Simulation summary

When chalcopyrite MgGeAs2 (temperature: 300) is calculated with Boltzmann equation in the hybrid HSE06, the κl,avg (HSE06, T = 300 K) is 15.7 W/m·K, the lowest directional lattice thermal conductivity at 300 K from the Boltzmann transport equation with HSE06 is 15.00 W/m·K, the highest-to-lowest directional ratio of lattice thermal conductivity κl at 300 K obtained by solving the BTE with HSE06 is 1.14, the mode-averaged relative phonon linewidth ⟨Γ/ω⟩ (HSE06 + BTE, 300 K) is 0.61 % and the relative weight of the Wigner coherence term in κ_lat at 300 K (BTE with the HSE06 hybrid functional) is 1.02 %. We ran Boltzmann equation in the hybrid HSE06 on zinc beryllium telluride (ZnBeTe2) in P3m1 (temperature: 300) and found that its κl,avg (HSE06, T = 300 K) is 13.3 W/m·K, its lowest directional lattice thermal conductivity at 300 K from the Boltzmann transport equation with HSE06 is 8.74 W/m·K, its highest-to-lowest directional ratio of lattice thermal conductivity κl at 300 K obtained by solving the BTE with HSE06 is 1.79, its mode-averaged relative phonon linewidth ⟨Γ/ω⟩ (HSE06 + BTE, 300 K) is 0.84 % and its relative weight of the Wigner coherence term in κ_lat at 300 K (BTE with the HSE06 hybrid functional) is 1.94 %. We ran Boltzmann equation in the hybrid HSE06 on O24 Te7 U1 in R-3 (temperature: 300) and found that its κl,avg (HSE06, T = 300 K) is 28.2 W/m·K, its lowest directional lattice thermal conductivity at 300 K from the Boltzmann transport equation with HSE06 is 24.34 W/m·K, its highest-to-lowest directional ratio of lattice thermal conductivity κl at 300 K obtained by solving the BTE with HSE06 is 1.47 and its mode-averaged relative phonon linewidth ⟨Γ/ω⟩ (HSE06 + BTE, 300 K) is 0.90 %. When MgGa3GeN5 in C2221 (temperature: 300) is calculated with Boltzmann equation in the hybrid HSE06, the κl,avg (HSE06, T = 300 K) is 86.4 W/m·K, the lowest directional lattice thermal conductivity at 300 K from the Boltzmann transport equation with HSE06 is 72.73 W/m·K, the highest-to-lowest directional ratio of lattice thermal conductivity κl at 300 K obtained by solving the BTE with HSE06 is 1.29 and the mode-averaged relative phonon linewidth ⟨Γ/ω⟩ (HSE06 + BTE, 300 K) is 0.36 %. When BeS in P63mc (temperature: 300) is calculated with Boltzmann equation in the hybrid HSE06, the κl,avg (HSE06, T = 300 K) is 124.0 W/m·K, the lowest directional lattice thermal conductivity at 300 K from the Boltzmann transport equation with HSE06 is 106.72 W/m·K, the highest-to-lowest directional ratio of lattice thermal conductivity κl at 300 K obtained by solving the BTE with HSE06 is 1.24, the mode-averaged relative phonon linewidth ⟨Γ/ω⟩ (HSE06 + BTE, 300 K) is 0.31 % and the relative weight of the Wigner coherence term in κ_lat at 300 K (BTE with the HSE06 hybrid functional) is 0.14 %. When sodium zinc antimonide (NaZnSb) in Pbca (temperature: 300) is calculated with Boltzmann equation in the hybrid HSE06, the κl,avg (HSE06, T = 300 K) is 1.36 W/m·K, the lowest directional lattice thermal conductivity at 300 K from the Boltzmann transport equation with HSE06 is 1.31 W/m·K, the highest-to-lowest directional ratio of lattice thermal conductivity κl at 300 K obtained by solving the BTE with HSE06 is 1.11, the mode-averaged relative phonon linewidth ⟨Γ/ω⟩ (HSE06 + BTE, 300 K) is 3.20 % and the relative weight of the Wigner coherence term in κ_lat at 300 K (BTE with the HSE06 hybrid functional) is 18.00 %. Measurements on NaZnSb (P4/nmm) find a thermal conductivity of 1.5 W/(m K) (polycrystal, 100% dense, 295 K, less the electrons' part, total less Wiedemann-Franz part). We ran Boltzmann equation in the hybrid HSE06 on calcium cobalt oxide (CaCo2O4) in P2_1/m (temperature: 300) and found that its κl,avg (HSE06, T = 300 K) is 31.7 W/m·K, its lowest directional lattice thermal conductivity at 300 K from the Boltzmann transport equation with HSE06 is 15.64 W/m·K, its highest-to-lowest directional ratio of lattice thermal conductivity κl at 300 K obtained by solving the BTE with HSE06 is 2.66, its mode-averaged relative phonon linewidth ⟨Γ/ω⟩ (HSE06 + BTE, 300 K) is 0.50 % and its relative weight of the Wigner coherence term in κ_lat at 300 K (BTE with the HSE06 hybrid functional) is 1.00 %. We ran Boltzmann equation in the hybrid HSE06 on half-Heusler ScRhTe (temperature: 300) and found that its κl,avg (HSE06, T = 300 K) is 14.7 W/m·K, its lowest directional lattice thermal conductivity at 300 K from the Boltzmann transport equation with HSE06 is 14.68 W/m·K, its highest-to-lowest directional ratio of lattice thermal conductivity κl at 300 K obtained by solving the BTE with HSE06 is 1.00, its mode-averaged relative phonon linewidth ⟨Γ/ω⟩ (HSE06 + BTE, 300 K) is 0.44 % and its relative weight of the Wigner coherence term in κ_lat at 300 K (BTE with the HSE06 hybrid functional) is 0.24 %. When InGa6N7 in I-4m2 (temperature: 300) is calculated with Boltzmann equation in the hybrid HSE06, the κl,avg (HSE06, T = 300 K) is 96.3 W/m·K, the lowest directional lattice thermal conductivity at 300 K from the Boltzmann transport equation with HSE06 is 63.95 W/m·K, the highest-to-lowest directional ratio of lattice thermal conductivity κl at 300 K obtained by solving the BTE with HSE06 is 1.76, the mode-averaged relative phonon linewidth ⟨Γ/ω⟩ (HSE06 + BTE, 300 K) is 0.20 % and the relative weight of the Wigner coherence term in κ_lat at 300 K (BTE with the HSE06 hybrid functional) is 0.24 %. When Mg3ZnTi4O12 in R3 (temperature: 300) is calculated with Boltzmann equation in the hybrid HSE06, the κl,avg (HSE06, T = 300 K) is 6.2 W/m·K, the lowest directional lattice thermal conductivity at 300 K from the Boltzmann transport equation with HSE06 is 5.79 W/m·K, the highest-to-lowest directional ratio of lattice thermal conductivity κl at 300 K obtained by solving the BTE with HSE06 is 1.09, the mode-averaged relative phonon linewidth ⟨Γ/ω⟩ (HSE06 + BTE, 300 K) is 2.46 % and the relative weight of the Wigner coherence term in κ_lat at 300 K (BTE with the HSE06 hybrid functional) is 13.60 %. When B1 Be2 Cu1 S4 in Pmn2_1 (temperature: 300) is calculated with Boltzmann equation in the hybrid HSE06, the κl,avg (HSE06, T = 300 K) is 17.4 W/m·K, the lowest directional lattice thermal conductivity at 300 K from the Boltzmann transport equation with HSE06 is 16.28 W/m·K, the highest-to-lowest directional ratio of lattice thermal conductivity κl at 300 K obtained by solving the BTE with HSE06 is 1.19, the mode-averaged relative phonon linewidth ⟨Γ/ω⟩ (HSE06 + BTE, 300 K) is 0.88 % and the relative weight of the Wigner coherence term in κ_lat at 300 K (BTE with the HSE06 hybrid functional) is 1.35 %. We ran Boltzmann equation in the hybrid HSE06 on TlNpO4 in P21/c (temperature: 300) and found that its κl,avg (HSE06, T = 300 K) is 0.81 W/m·K, its lowest directional lattice thermal conductivity at 300 K from the Boltzmann transport equation with HSE06 is 0.32 W/m·K, its highest-to-lowest directional ratio of lattice thermal conductivity κl at 300 K obtained by solving the BTE with HSE06 is 3.27, its mode-averaged relative phonon linewidth ⟨Γ/ω⟩ (HSE06 + BTE, 300 K) is 6.59 % and its relative weight of the Wigner coherence term in κ_lat at 300 K (BTE with the HSE06 hybrid functional) is 29.60 %.